Q: What does PBE give for ordered K1.5Rb0.5CrO4 in P-3m1 (remark: doubtful)?
A: The E_f is -2.00 eV per atom.

Task: estimate the LDA result for In2Ga3As5 in R3m (on the lattice of In2Ga3P5).
Answer: theoretical bandgap energy 0.26 eV
When Ga0.6In0.4As (alloy, F-43m) is measured, the band gap is 0.9 eV (polycrystal, direct, n-type, extrapolated to 0 K, optical absorption).

Q: What does HSE06@PBE give for AuCsTe in Pmma (-3.6% biaxial strain in the (001) plane)?
A: The theoretical bandgap energy is 1.41 eV.

Q: What does LDA give for CdPbI4 in P3m1 (+3.6% biaxial strain in the (0001) plane)?
A: The theoretical bandgap energy is 1.76 eV.

Task: estimate the vdW-DF-cx result for K5NaSe3 in P-62m.
Answer: volume per atom 34.9 Å3/atom

Q: What does PBE give for Hf3TiVN5 in Imm2 (-1% uniaxial strain along [010]) (remark: doubtful)?
A: The theoretical bandgap energy is 0.00 eV.

Q: What does PET-OMAD-S (machine-learned potential) give for Ag3Sb in Pmmn?
A: The E_f is 0.02 eV per atom.
Experiment gives it a formation enthalpy of 0.841 kJ/mol (extrapolated from 350–500 K, at 298 K, by a solid-state galvanic cell).

Q: What does PBE+D3(BJ) give for ReMo2HfS8 in P3m1 (-3% uniaxial strain along [0001])?
A: The volume per atom is 17.7 Å3/atom.

Task: estimate the GFN1-xTB (tight binding) result for Ge5Si in P3m1.
Answer: volume per atom 23.9 Å3/atom

Task: estimate the PET-OMat-S (machine-learned potential) result for Al2PtMn6 in P-62m.
Answer: E_f -0.05 eV per atom

Task: estimate the SevenNet-l3i5 (machine-learned potential) result for a two-dimensional crystal of molybdenum disulphide (MoS2).
Answer: in-plane ⟨Y_2D⟩ 91.47 N/m

Task: estimate the r2SCAN result for InPdLu in P-62m (+2% biaxial strain in the (0001) plane).
Answer: theoretical bandgap energy 0.00 eV

Q: What does PBEsol give for EuSiSb2 in P3m1?
A: The average v_F is 2.709 10⁵ m/s and the largest single-site spin moment (m_max) is 6.728 Bohr magnetons.

Q: What does Stillinger-Weber (force field) give for ordered Cd0.25Hg0.25Zn0.5S in Cm?
A: The volume per atom is 22.2 Å3/atom.

Task: estimate the PET-MAD-S 1.6 (machine-learned potential) result for GaInO3 in P63/mmc (+1.6% biaxial strain in the (0001) plane).
Answer: volume per atom 11.7 Å3/atom
As measured, unstrained GaInO3 (P63/mmc) has a volume of 11.42 Å³/atom (diffraction).

Task: estimate the PBEsol result for Al7Ni in C2/m (-2.25% biaxial strain in the (001) plane, other dimensions held) (remark: doubtful: the k-mesh, or the interpolation on it, may be too coarse).
Answer: density of states N(E) averaged over approximately E_F ± 0.2 eV 0.392 states/eV per atom

Task: estimate the HSE06@PBE result for Sr2AgGaO4 in P4/mmm.
Answer: theoretical bandgap energy 2.91 eV

Q: What does PBEsol give for ordered MgSi0.5Ge0.5N2 in Pc (+0.75% biaxial strain in the (010) plane)?
A: The a-axis lattice constant is 5.126 Å, the b-axis lattice constant is 5.359 Å, the cell parameter along the c axis is 8.341 Å, the density is 3.764 g/cc, the mean distance to the closest neighbouring atom is 1.850 Å and the minimum distance from Mg to its nearest neighbors is 2.074 Å.

Task: estimate the PBEsol result for SbSe3 in P4/mmm (+3.6% shear strain between [001] and [100]).
Answer: mean distance to the closest neighbouring atom 2.811 Å, minimum distance from Se to its nearest neighbors 2.794 Å and maximum distance from Se to its first-shell neighbors 2.888 Å

Q: What does Stillinger-Weber (force field) give for wurtzite cadmium selenide in P63mc?
A: The volume per atom is 27.7 Å3/atom.
When it is measured, the volume is 28.05 Å³/atom (diffraction).

Task: estimate the bond-order (force field) result for cubic cadmium telluride (+2.4% biaxial strain in the (001) plane).
Answer: volume per atom 34.8 Å3/atom
Experimentally, unstrained CdTe (F-43m) has a volume of 34.01 Å³/atom (diffraction).

Task: estimate the PBEsol result for InBSb2 in P3m1 (+1.6% biaxial strain in the (11-20) plane, other dimensions held).
Answer: density of states N(E) averaged over approximately E_F ± 0.2 eV 0.272 states/eV per atom, average v_F 4.783 10⁵ m/s and mean biaxial stress (tension positive) 2.190 GPa

Task: estimate the PBEsol result for BC8 tin (remark: without LO-TO splitting).
Answer: highest phonon wavenumber at q = 0 (without LO–TO splitting) 174 cm^-1
When Sn (beta-Sn, body-centred tetragonal, I41/amd) is measured, the highest zone-centre phonon is 125.1 cm⁻¹ (300 K, Raman scattering).

Task: estimate the RPBE result for AlSc5N6 in P2/m.
Answer: volume per atom 11.3 Å3/atom